Within r2SCANh, Ga2Se5 in C2 is found to have a theoretical band-gap energy of 2.2 eV.

ZrTiTa4O8N4 in P-1 was studied in evGW0, where its theoretical band-gap energy equals 3.7 eV.

CsBaP in Pbcn was studied in HSE, where its theoretical band-gap energy equals 2.0 eV.

MgAl14O18(NO3)2(OH)6 in P-1 was studied in r2SCAN+rVV10, where its theoretical band-gap energy equals 1.4 eV.

Within HSE, CaGaTiN3 in Cc is found to have a theoretical band-gap energy of 4.0 eV.

Within HSEsol, Li2Ti3Pd2AuIn3 in I-4m2 is found to have a theoretical band-gap energy of 0.8 eV.

Ba2Sr4PbFe4O10Br6 in P-4m2 was studied in r2SCAN+U, where its theoretical band-gap energy equals 1.7 eV.

Within DD-r2SCANH with spin-orbit coupling, Ga3Mo4Se10S in P3 is found to have a theoretical band-gap energy of 1.6 eV.

Experimentally, SrTe (Fm-3m) has a smallest direct gap of 3.6 eV (optical spectroscopy). NaCl-type SrTe was studied in r2SCANh, where its theoretical band-gap energy equals 2.7 eV.

Within HSE, Pt2HfO6 in P42/mnm is found to have a theoretical band-gap energy of 2.1 eV.

BeSiS3 in P42/mnm was studied in r2SCAN+rVV10, where its theoretical band-gap energy equals 2.9 eV.

Rb2CuZnSiAs3 in Pm was studied in HSE, where its theoretical band-gap energy equals 1.0 eV.

When PbCu2GeS4 (trigonal) is measured, the band gap is 1.55 eV. PbCu2GeS4 in I-42m was studied in HSE, where its theoretical band-gap energy equals 2.0 eV.

AcTaO4 in Pnma was studied in r²SCAN, where its theoretical band-gap energy equals 3.5 eV.

BeGaHfN3 in Cc was studied in an optimally tuned hybrid with spin-orbit coupling, where its theoretical band-gap energy equals 4.0 eV.

Zn4BeS5 in I-4m2 was studied in HSE, where its theoretical band-gap energy equals 3.7 eV.

Li5Sn2Bi in P4/mmm was studied in r2SCAN+rVV10, where its theoretical band-gap energy equals 0.0 eV.

Cs2PbF6 in P-3m1 was studied in r2SCAN0, where its theoretical band-gap energy equals 7.3 eV.

BaCoN in Cmcm was studied in r²SCAN, where its theoretical band-gap energy equals 0.2 eV.

Within r²SCAN, Zr4N3H in R3m is found to have a theoretical band-gap energy of 0.0 eV.

LaMgTaO5 in P4/nmm was studied in HSE, where its theoretical band-gap energy equals 4.5 eV.

Within HSE, Ge2TeSe in R-3m is found to have a theoretical band-gap energy of 0.5 eV.

Within r²SCAN, TaNb5Ga2 in P-4m2 is found to have a theoretical band-gap energy of 0.0 eV.

Within r²SCAN, Nb6PtAl in Pm-3 is found to have a theoretical band-gap energy of 0.0 eV.

Ba5SrFe4Ga2Si3O21 in P2 was studied in r2SCAN+U, where its theoretical band-gap energy equals 2.4 eV.

CaMg5Pd in Cmcm was studied in r²SCAN, where its theoretical band-gap energy equals 0.0 eV.

Within r2SCAN+rVV10, Ir2GeTe in Pmc21 is found to have a theoretical band-gap energy of 0.0 eV.

LuBO3 in P63/m was studied in PBE0, where its theoretical band-gap energy equals 5.5 eV.

Within DD-RSH-CAM with spin-orbit coupling, Tl2SeO3 in P-3m1 is found to have a theoretical band-gap energy of 3.7 eV.

Within HSE, MgHgAu4O8 in P2/c is found to have a theoretical band-gap energy of 2.6 eV.

When CuInTe2 (I-42d) is measured, the band gap is 1.0 eV. Within HSE06+D3, chalcopyrite CuInTe2 is found to have a theoretical band-gap energy of 1.2 eV.

Within r2SCANh, NbMoO4 in I41md is found to have a theoretical band-gap energy of 1.2 eV.